{"formula": "HfSi3C4", "sg": "P-4m2", "xc": "MACE-MPA-0 (machine-learned potential)", "average volume per atom [A^3/atom]": 12}
{"formula": "GePd₆Si₂", "sg": "P6̄2m", "case": "biaxial ε∥ = +1%, (0001) plane", "xc": "MACE-MPA-0 (machine-learned potential)", "average volume per atom [A^3/atom]": 15}
{"formula": "Ba2NbSnO6", "sg": "P4/mmm", "xc": "SevenNet-0 (machine-learned potential)", "average volume per atom [A^3/atom]": 15}
{"formula": "Be2YNbSi2", "sg": "P-3m1", "xc": "DFT (PBEsol)", "average volume per atom [A^3/atom]": 15}
{"formula": "Ge7Sn", "sg": "P3m1", "case": "+2% biaxial strain in the (0001) plane", "xc": "r2SCAN+rVV10", "average volume per atom [A^3/atom]": 25}
{"formula": "C₈NbTa₇", "sg": "C2/m", "case": "biaxial ε∥ = -1%, (001) plane", "xc": "DFT (PBE)", "average volume per atom [A^3/atom]": 11}
{"formula": "Cu₃InO₂", "sg": "Pmma", "case": "at 4 gigapascals", "xc": "DFT (PBE)", "remark": "doubtful: it relaxed to a cell whose proportions differ from the given one's by over 8%", "average volume per atom [A^3/atom]": 15}
{"formula": "SnTi₂", "sg": "P6₃/mmc", "xc": "DFT (PBEsol)", "average volume per atom [A^3/atom]": 18, "lab value": "volume = 17.81 Å³/atom (diffraction)"}
{"formula": "Ba2LaRuO6", "sg": "R-3", "xc": "SevenNet-l3i5 (machine-learned potential)", "average volume per atom [A^3/atom]": 16, "lab value": "Ba2LaRuO6 (P-1): volume = 15.59 Å³/atom (diffraction)"}
{"formula": "4H-SiC", "sg": "P63mc", "xc": "rev-vdW-DF2", "average volume per atom [A^3/atom]": 10, "lab value": "SiC (R3m): volume = 10.36 Å³/atom (diffraction)"}
{"formula": "Zn3PBi", "sg": "Pmm2", "case": "+2.4% biaxial strain in the (001) plane", "xc": "revTPSS", "average volume per atom [A^3/atom]": 22}
{"formula": "CdHgBr4", "sg": "P-4m2", "xc": "DFT (LDA)", "average volume per atom [A^3/atom]": 31}
{"formula": "tetragonal SrSnO3", "sg": "I4/mcm", "case": "at 2.5 GPa", "xc": "DFT (PBEsol)", "average volume per atom [A^3/atom]": 13, "lab value": "SrSnO3 (Pnma) at ambient pressure: volume = 13.07 Å³/atom (diffraction)"}
{"formula": "Mn₂SSe", "sg": "R3̄m", "case": "biaxial ε∥ = +3%, (0001) plane", "xc": "DFT (r2SCAN)", "average volume per atom [A^3/atom]": 19}
{"formula": "Cu", "case": "uniaxially strained by +0.8% along [111]", "xc": "revTPSS", "average volume per atom [A^3/atom]": 11, "lab value": "unstrained Cu (Fm-3m): volume = 11.81 Å³/atom (diffraction)"}
{"formula": "Au₆Cs₄S₅", "sg": "P31m", "case": "biaxial ε∥ = +3%, (0001) plane", "xc": "PET-MAD-S 1.6+D3(BJ) (machine-learned potential)", "average volume per atom [A^3/atom]": 32, "lab value": "unstrained Au6Cs4S5 (P31m): volume = 32.04 Å³/atom (diffraction)"}